orthorhombic SnSr2S4 [Pnma] by r2SCAN+rVV10 → mean atomic volume 30.1 Å^3/atom; vs lab value: SnSr2S4 (Ama2): volume = 26.61 Å³/atom (diffraction)
triclinic RuLa6Br10 [P-1] by r2SCAN+rVV10 shifted to the HSE06 gap → long-wavelength limit of the optical refractive index n∞ 2.76, ε∞ 7.61, real refractive index (589 nm) 2.29, Δn (long-wavelength limit) 0.257, Δn at 589 nm 0.673, direct-transition absorption onset at α = 1 × 10⁴ cm⁻¹ 0.82 eV
monoclinic PuLaNa2Se4 [P2/m] by r2SCAN+rVV10 → distance to the convex hull 2 meV per atom, cohesive energy 4.51 eV per atom, mass density 5.68 g/cm³, E_form (SOC) -1.875 eV per atom
tetragonal Co2TaTi3 [P4/mmm] by r2SCAN → Co local moment 1.39 μ_B
triclinic C20H18CdN8O10 [P-1] by r2SCAN+rVV10 → electron effective mass along a 1.5 m_0, electron mass parallel to the b-axis 3.5 m_0
NiPd2Zn [I4/mmm] by r2SCAN → average QTAIM atomic volume of Ni 11.2 Å3, average QTAIM atomic volume of Pd 15.9 Å3, average QTAIM atomic volume of Zn 10.8 Å3
monoclinic C18H15NO5 [Cc] by r2SCAN+rVV10 → conduction-band density-of-states effective mass 13 m_0, conduction-band effective DOS at room temperature 1.2e+21 per cm³, energy separation to the next conduction band 0.00 eV, m*_DOS,h 19 m_0, valence band effective density of states Nv at room temperature 2.1e+21 per cm³, E(VB) − E(VB−1) 0.00 eV
CdPdO3 [R-3] by r2SCAN + spin-orbit coupling → valence-band spin-splitting energy 0.00 meV, spin-splitting parameter α of the valence band 0.00 eV Å, conduction-band spin splitting Δc 0.00 meV, CB spin-splitting coefficient α 0.00 eV Å
Pd8Cu2Ge [C2/m] by r2SCAN → ρλ along the worst axis 18.1 ×10⁻¹⁶ Ω m²
orthorhombic Zn2Pt3Pd3 [Pmmm] by r2SCAN → Fermi-level density of states g(EF) in the presence of SOC 1.00 per eV per atom
monoclinic NpBr4 [P2/c] by r2SCAN+rVV10 → net magnetic moment μ 0.60 μ_B/atom
orthorhombic In8Ni2BaO15 [Cmc2_1] by r2SCAN+U → net magnetic moment μ 0.00 μ_B/atom
cubic ordered Mg0.75Zn0.25Po [P-43m] by r2SCAN+rVV10 → calculated band gap 1.24 eV
tetragonal IrFe2Cr [I-4m2] by r2SCAN (remark: metallic, and in good metals electrons carry most of the heat) → Pugh's ratio B/G 2.22, longitudinal wave speed cL 5.00 km s⁻¹, shear sound velocity 2.65 km s⁻¹, mean acoustic wave velocity 2.97 km s⁻¹, Debye temperature 376 K, glass limit of κ_lat 1.0 W/(m·K)
orthorhombic Al14GaZn [Amm2] by r2SCAN → B0 89 GPa
hexagonal Ta6Th2O19 [P6_3/mcm] by r2SCAN → conduction-band density-of-states effective mass 3.5 m_0, conduction-band effective DOS at room temperature 1.7e+20 per cm³, energy separation to the next conduction band 0.00 eV, effective mass of holes 4.5 m_0, m*_DOS,h 10 m_0, valence band effective density of states Nv at room temperature 8.4e+20 per cm³
cubic RuCoMg2La6 [Fm-3m] by r2SCAN → plasma frequency 3.56 eV, rms electron group velocity at EF 3.75 ×10⁵ m/s, product of electrical resistivity ρ and carrier mean free path λ 15.7 ×10⁻¹⁶ Ω m²
Y6In2CO [Fm-3m] by r2SCAN → electric field gradient Vzz at Y -12.5 ×10²¹ V/m², (Vxx − Vyy)/Vzz at the Y site 0.00, electric field gradient Vzz at In 0.00 ×10²¹ V/m², electric field gradient Vzz at C 0.00 ×10²¹ V/m², electric field gradient Vzz at O 0.00 ×10²¹ V/m²
monoclinic VNaTeO5 [P2_1/c] by r2SCAN → stiffness matrix element C46 4.3 GPa
monoclinic C12H19BiN2O4S [Pc] by r2SCAN+rVV10 → average Bader charge of N -1.10 e, average Bader charge of H 0.05 e, average Bader charge of Bi 1.65 e, average Bader charge of C 0.10 e, average Bader charge of O -1.41 e, average Bader charge of S 4.02 e
tetragonal NiHfP2 [P4/nmm] by r2SCAN → mean atomic volume 14.1 Å^3/atom
BaPtSn2Ge [I4mm] by r2SCAN → electron occupation of the 5p subshell per tin atom 2.7, centroid of the occupied Sn 5p PDOS (EF = 0) -3.25 eV, electron occupation of the 4s subshell per germanium atom 1.6, centroid of the occupied Ge 4s PDOS (EF = 0) -8.42 eV, electron occupation of the 4p subshell per germanium atom 3.0, centroid of the occupied Ge 4p PDOS (EF = 0) -2.98 eV
tetragonal AuNi2Sc [P4/mmm] by r2SCAN → reflectance at a wavelength of 450 nm 59 %, reflectance at a wavelength of 550 nm 60 %, reflectance at a wavelength of 633 nm 65 %, reflectance at a wavelength of 650 nm 67 %
tetragonal Sn4PtNi3La2 [P-4m2] by r2SCAN → lightness (L*) 73, color coordinate a* 4, b* value 6, CIELAB chroma 8